| compound | space group | case | method | cell volume per atom [Å^3/atom] | measured |
|---|---|---|---|---|---|
| gallium telluride (Ga2Te3) | No. 12 | - | r2SCAN+D3(BJ) | 32 | - |
| FrCs4HBr4 | No. 87 | -1.5% strain applied along the [100] axis | DFT-HSE06 | 47 | - |
| Y2C3N6 | C2/m | -2.4% biaxial strain in the (001) plane | PET-OMat-S (machine-learned potential) | 12 | - |
| InGa5Sb6 | R3 | -2% biaxial strain in the (0001) plane | DFT-PBEsol | 29 | - |
| Mg2InN | R-3m | - | DFT-r2SCAN | 17 | - |
| Ta3Ge5As | C2 | - | PET-OMat-S (machine-learned potential) | 17 | - |
| Al2B4N3P3 | No. 21 | +3% strain applied along the [100] axis | PET-OMat-S (machine-learned potential) | 10 | - |
| ilmenite-type ZnGeO3 | No. 148 | - | LAK | 10 | - |
| ZrTiSe2S4 | Pm | - | HSE06+D3(BJ) | 19 | - |
| Sc2PtAg | P4/mmm | - | DFT-r2SCAN | 19 | - |
| Pd2AuCu intermetallic | No. 123 | - | DFT-PBEsol | 14 | - |
| BaAl2Te4 | P4/nbm | - | HISS | 36 | volume 34.77 Å³/atom (diffraction) |
| TiSiO4 | No. 119 | - | r2SCAN+D3(BJ)-ATM | 10 | - |
| Ga3Al2BAs6 | No. 156 | - | DFT (LDA) | 21 | - |
| RuRh2Ga3 intermetallic | No. 123 | - | DFT-r2SCAN | 13 | - |
| RbBrF6 | No. 166 | - | PET-MAD-S 1.6 (machine-learned potential) | 16 | - |
| SnSi3 | P2/m | - | DFT-PBEsol | 23 | - |
| Zr5Li intermetallic | No. 123 | - | MS-PBEl | 22 | - |
| hexagonal LiIO3 | - | - | PET-MAD-S 1.6+D3(BJ) (machine-learned potential) | 13 | volume 13.44 Å³/atom (diffraction) |
| Zn2SnGeN4 | No. 82 | -0.5% strain applied along the [001] axis | DFT-r2SCAN | 12 | - |
| AgInSn intermetallic | No. 107 | - | DFT-PBEsol | 22 | - |
| BiSc3S2Te4 | No. 160 | - | r2SCAN+D3(BJ)-ATM | 28 | - |
| wurtzite AlAs | No. 186 | - | SCAN | 23 | AlAs (F-43m): volume 22.67 Å³/atom (diffraction) |
| cubic perovskite SrSiO3 | - | P = 10 GPa | rigid-ion Morse (force field) | 10 | SrSiO3 (C2/c) at ambient pressure: volume 14.87 Å³/atom (293 K, diffraction) |